InRh2Th2 (P4/mbm, No. 127) by PET-OMat, on slabs that it relaxed and DFT didn't → mean surface energy of the equilibrium shape, from slabs that a learned potential alone relaxed 1.07 J/m², share of the equilibrium shape on its main form of face, from slabs that a learned potential alone relaxed 41 %, flatness of the equilibrium shape, from slabs that a learned potential alone relaxed 1.04, elongation of the equilibrium shape, from slabs that a learned potential alone relaxed 1, sphericity of the equilibrium shape, from slabs that a learned potential alone relaxed 0.95
Si-substituted ATO-type GaPO4 in the H form by PBE-D4 → binding of NH3 140 kJ/mol, binding of H2O 82.1 kJ/mol, binding of PH3 65.6 kJ/mol, largest sphere that passes 4.0 Å
polycrystalline Cu containing 0.15% Zr (grain size 100 nm, Σ5(310) boundaries) by PBE → activation energy of the metal in the covered boundary 1.36 eV, segregation energy -1.80 eV
wolframite-type TaInO4 by HSE06 → calculated band gap 5.32 eV
CuNaTe (P4/nmm, No. 129) by r2SCAN+rVV10 → volume 22.1 Å³ per atom [measured: volume = 22.73 Å³/atom (diffraction)]
VPbO3Cl (C2/m, No. 12) by r2SCAN+rVV10 → net moment 0.00 μB per atom
AlTl2TeI3(10-1) slab (P21, No. 4) by band alignment in G0W0 (on r2SCAN's bands) → ionisation energy by G0W0 5.72 eV, electron affinity by G0W0 at the most stable face 3.01 eV
ZnAg2Br4 (Fddd, No. 70) by HSE06 → calculated band gap 2.96 eV
CaBe2P2 (P-3m1) by r2SCAN → net moment 0.00 μB per atom
MgWO4·H2O (C2/c, No. 15) by r2SCAN → volume 12.1 Å³ per atom
BaSiO3 (R-3m, No. 166) by GW (G0W0@r2SCAN) → calculated band gap 6.37 eV
KAs4O6Cl(0001) slab (P6/mmm, No. 191) by DD-RSH-CAM, with the vacuum from r2SCAN+rVV10 → ionisation energy by DD-RSH-CAM 7.85 eV, electron affinity by DD-RSH-CAM 2.00 eV
Ba2ThZrO6 (Fm-3m) by r2SCAN → net moment 0.00 μB per atom
Sn2NiBa(010) slab (Cmcm, No. 63), nonmagnetic calculation by r2SCAN → work function 3.50 eV
IrLa(110) slab (Pm-3m, No. 221) by PBE → work function 3.09 eV
ZnS3 (P-421m) by a fit to the RPA's screening (on r2SCAN's bands) → inverse range of the screening 1.20 Å⁻¹